Simulation summary

crystal	space group	case	measured	functional	result
K2NiO2	I4/mmm	-3% biaxial strain in the (001) plane	-	r²SCAN	magnetic moment per atom 0.40 μB/atom
rhombohedral CdIn	No. 166	-	-	PBE	N(E_F) 0.425 states/eV per atom; avg. Fermi velocity v_F 15.58 10⁵ m/s; total-energy difference E − E_Cmmm -3.18 meV atom⁻¹
monoclinic MnZn2Te3	No. 8	-	-	PBE	largest on-site spin moment 4.149 Bohr magnetons
monoclinic PbRu3O8	No. 12	-3% uniaxial deformation along [001], cell otherwise fixed	-	WC	density of states within about 0.4 eV of the Fermi energy 0.563 states/eV per atom
KYSn2O6	P4/mmm	-	-	WC	hole conductivity effective mass (directional harmonic mean) 1.769 m_e
rhombohedral yttrium chloride	No. 148	1 GPa	-	r²SCAN+D3(BJ)	average electron effective mass 1.52 m_e
B2 potassium chloride	No. 221	lattice parameters set to TlCl values	unstrained KCl (Fm-3m): band gap 8.7 eV	B3PW91	calculated energy band gap 6.56 eV
trigonal ordered Ga0.5Al0.5P	No. 156	-	-	PBEsol	C33 180.5 GPa; C44 38.47 GPa; VRH Poisson's ratio 0.266; Vickers hardness (empirical model) 7.200 GPa; longitudinal sound velocity v_l (polycrystalline) 6.786 km s⁻¹; speed of sound (shear waves, polycrystal) 3.833 km s⁻¹
GaSc3SeTe5	-	two-dimensional crystal	-	r²SCAN	E_form -1.02 eV atom⁻¹
tetragonal PTO	-	+1.5% [100] uniaxial strain	unstrained PbTiO3 (P4mm): volume 12.67 Å³/atom (158 K, diffraction)	PET-OMAD-S (machine-learned potential)	V/N 12.6 A^3/atom
orthorhombic Hf4Zr3Mn	No. 25	-	-	PBE	E_form 0.08 eV atom⁻¹
monoclinic ordered Hf1.5Ti0.5NbN3	No. 12	-	-	PBEsol	calculated energy band gap 0.00 eV
CaMoO3	Cmcm	-3% biaxial strain in the (001) plane	-	PBEsol	maximum distance from Ca to its first-shell neighbors 2.514 angstrom; out-of-plane strain normal to (001) 1.371 %
orthorhombic Al3PAsSb	No. 44	lattice parameters set to Ga3PAsSb values	-	PET-MAD-S 1.6+D3(BJ) (machine-learned potential)	modulus of rigidity (Hill average) 36.97 GPa; Hill Young's modulus E_H 94.32 GPa; VRH Poisson's ratio 0.276; longitudinal sound velocity v_l (polycrystalline) 5.721 km s⁻¹; speed of sound (shear waves, polycrystal) 3.184 km s⁻¹; θ_D from the mean sound velocity 369.0 K
akimotoite (magnesium metasilicate)	-	-	-	r²SCAN	total-energy difference E − E_P21/c 109.2 meV atom⁻¹
tetragonal YNi2Si2	No. 139	+1.6% [100] uniaxial strain	-	PBE+rVV10L	density of states within about 0.2 eV of the Fermi energy 0.595 states/eV per atom